First-principles data

r2SCAN+rVV10 predicts that the lithium tin selenide Li₂SnSe₃ (space group Cc) has a mean atomic volume of 25 Å³ per atom. Experimentally, it has a volume of 25.08 Å³/atom (173 K, diffraction). r2SCAN meta-GGA predicts that the yttrium silicide YSi (space group Pnma) has a mean atomic volume of 22 Å³ per atom. r2SCAN meta-GGA gives intermetallic Pr₄Ni₃Zn (space group Pmm2) a mean atomic volume of 23 Å³ per atom. r2SCAN+rVV10 gives Te7O6F30 (space group R-3) a mean atomic volume of 13 Å³ per atom. r2SCAN meta-GGA gives the rubidium copper tantalum sulfide Rb₂CuTaS₄ (space group Fddd) a mean atomic volume of 29 Å³ per atom. As measured, Rb2CuTaS4 (Fddd) has a volume of 28.19 Å³/atom (diffraction). r2SCAN+rVV10 predicts that the barium copper selenide BaCu₂Se₃ (space group P2₁/m) has a mean atomic volume of 23 Å³ per atom. HSE06 hybrid DFT predicts that the titanium vanadium oxide Ti₃V₂O₉ (space group C2/c) has a mean atomic volume of 10 Å³ per atom. r2SCAN meta-GGA gives the terbium beryllium germanide Tb₃Be₂Ge₄ (space group C2/m) a mean atomic volume of 19 Å³ per atom. r2SCAN meta-GGA gives La₁₆ReO₁₆Se₃S₈ (space group Cm) a mean atomic volume of 21 Å³ per atom. r2SCAN meta-GGA gives intermetallic Hf₂RuAl₃ (space group P6₃/mmc) a mean atomic volume of 17 Å³ per atom. DFT (PBEsol) gives YbAu2In (space group Fm-3m) a mean atomic volume of 20 Å³ per atom. Experimentally, YbAu2In (Fm-3m) has a volume of 20.18 Å³/atom (diffraction). r2SCAN+U gives the iron titanium oxide Fe₄Ti₂O₉ (space group P1) a mean atomic volume of 10 Å³ per atom. r2SCAN meta-GGA gives Tl2CuNbS4 (space group C2/c) a mean atomic volume of 26 Å³ per atom. r2SCAN meta-GGA gives La2IrGa (space group Amm2) a mean atomic volume of 26 Å³ per atom. r2SCAN meta-GGA predicts that Cu₂ZnSiSeS₃ (space group Cm) has a mean atomic volume of 19 Å³ per atom. r2SCAN meta-GGA gives the sodium gadolinium oxide NaGdO₂ (space group I4₁/amd) a mean atomic volume of 14 Å³ per atom. Measurements on it find a volume of 14.28 Å³/atom (diffraction). r2SCAN meta-GGA gives intermetallic CaNi₄₇Cu₁₆ (space group I4/mmm) a mean atomic volume of 11 Å³ per atom. r2SCAN+rVV10 predicts that the yttrium titanium germanide YTiGe (space group I4/mmm) (non-spin-polarized) has a mean atomic volume of 21 Å³ per atom. Experiment gives YTiGe (I4/mmm) a volume of 20.85 Å³/atom (diffraction). r2SCAN meta-GGA predicts that NiRhBi2 (space group P-3m1) has a mean atomic volume of 20 Å³ per atom. r2SCAN meta-GGA gives intermetallic Dy₄Ni₃Ga (space group Pmm2) a mean atomic volume of 20 Å³ per atom. r2SCAN+rVV10 predicts that AcSiSe3 (space group P21/c) has a mean atomic volume of 28 Å³ per atom. r2SCAN+rVV10 gives the platinum zinc arsenide Pt₅ZnAs (space group P4/mmm) a mean atomic volume of 15 Å³ per atom. r2SCAN meta-GGA gives intermetallic PrThRh₂ (space group Amm2) a mean atomic volume of 23 Å³ per atom. HSE06 hybrid DFT gives Cr₂GeO₅ (space group Cmcm) a mean atomic volume of 11 Å³ per atom.